DFT results

L10 iron platinum; rSCAN; net magnetization 1.77 μ_B/atom [measured: net moment 1.7 μB/atom]
tetragonal Ni5Pd3 (space group I4/mmm); PBEsol; net magnetization 0.58 μ_B/atom
monoclinic SrCr2B2O7 (space group C2); PBE+U; net magnetization 0.00 μ_B/atom
orthorhombic Mn2CoNi (space group Pmmm); LDA; net magnetization 0.00 μ_B/atom
tetragonal Mn2Al2PbGe (space group P4mm); PBE; net magnetization 0.55 μ_B/atom
orthorhombic FeRhNi2 (space group Pmm2), keeping the FeCoNi2 lattice; optB86b-vdW; net magnetization 1.10 μ_B/atom
rhombohedral MnS (manganese(II) sulfide) (space group R-3m), (0001) biaxial strain, ε = -3.6%; LDA; net magnetization 0.00 μ_B/atom
orthorhombic SrCaZrMnO6 (space group Pmmm); PBE; net magnetization 0.30 μ_B/atom
orthorhombic Cd2CrGe2 (space group Imm2); BLYP; net magnetization 0.80 μ_B/atom
cubic MgCu2O4 (space group Fd-3m); r2SCAN; net magnetization 0.57 μ_B/atom
cubic MnZn (space group Pm-3m), (110) plane strained biaxially by +2%, remaining dimensions unchanged; PBEsol; net magnetization 1.43 μ_B/atom
InCr3O4Cl4, 2D form; HSE06; net magnetization 0.75 μ_B/atom
monoclinic EuNiAl4 (space group P21/m); PBE+U; net magnetization 0.00 μ_B/atom
tetragonal ScTaFe3Pt3 (space group P-4m2), (001) plane strained biaxially by +2%, remaining dimensions unchanged; PBE; net magnetization 0.71 μ_B/atom
rhombohedral NiCoAl2 (space group R3m); PBE (remark: doubtful); net magnetization 0.39 μ_B/atom
rhombohedral NiCu (space group R-3m); AM05; net magnetization 0.25 μ_B/atom